First-principles data

1. SrHgCdF6 (P-6): r2SCAN+rVV10 volume 12.8 A^3/atom
2. TlInCl2 (R-3m): DD-RSH-CAM with spin-orbit coupling calculated bandgap 2.77 eV
3. CaY2Se4 (I-42d): PBE calculated bandgap 1.80 eV
4. Sr2Mn2O5 (Fmm2): r2SCAN+U volume 13.0 A^3/atom [experimental value: Sr2Mn2O5 (Pbam): volume = 12.58 Å³/atom (diffraction)]